Calculated properties

[PBE] monoclinic Cu2O5S in #12: E_f = -0.9 eV per atom [expt.: formation enthalpy = -917 kJ/mol (powder, 298.15 K, HCl solution calorimetry)]
[PBE] tetragonal OsTa2B2 in #128, spin-restricted: E_f = -0.6 eV per atom
[r2SCAN+rVV10] alpha-Bi2Pd: E_f = -0.2 eV per atom
[r2SCAN+rVV10] rhombohedral Ba2PI in #166: E_f = -1.7 eV per atom
[r2SCAN+rVV10] ZrSnSe3 in R-3: E_f = -1.0 eV per atom
[r2SCAN] cubic Co2TiLiH6 in #225: E_f = -0.2 eV per atom
[r2SCAN] Sc2O2Se in P-3m1: E_f = -3.2 eV per atom
[r2SCAN+rVV10] tetragonal Au2Rb3Br in #139: E_f = -0.8 eV per atom
[r2SCAN+rVV10] trigonal AlCdLiF6 in #149: E_f = -3.2 eV per atom
[r2SCAN+rVV10] tetragonal CoMnP in #129: E_f = -0.4 eV per atom
[r2SCAN] tetragonal USbSe in #129: E_f = -1.2 eV per atom
[r2SCAN] Nb3Mo2Re3 in R32: E_f = -0.1 eV per atom
[r2SCAN+rVV10] rhombohedral InLaS2 in #166: E_f = -1.6 eV per atom
[r2SCAN] Cu2Fe3PdO8 in R-3m: E_f = -1.1 eV per atom
[PBE] tetragonal Co2ZrSi2 in #139: E_f = -0.8 eV per atom
[r2SCAN+rVV10] La2AuI2 in R-3m: E_f = -1.3 eV per atom
[r2SCAN+rVV10] rhombohedral MnCa4S5 in #166: E_f = -2.2 eV per atom
[r2SCAN] cubic Na2KP in #225: E_f = -0.4 eV per atom
[r2SCAN+D4] monoclinic BiBr in #12: E_f = -0.5 eV per atom
[PBE] tetragonal Mg2SrAs2 in #139: E_f = -0.9 eV per atom
[r2SCAN] cubic NiBeLa2O6 in #225: E_f = -2.7 eV per atom
[r2SCAN] orthorhombic IrCoTi2P2 in #26: E_f = -1.1 eV per atom
[r2SCAN] orthorhombic ordered Rb0.5Na0.5Cu3S2 in #63: E_f = -0.5 eV per atom
[r2SCAN+U] Cs4Mn2F11 in I4mm: E_f = -3.0 eV per atom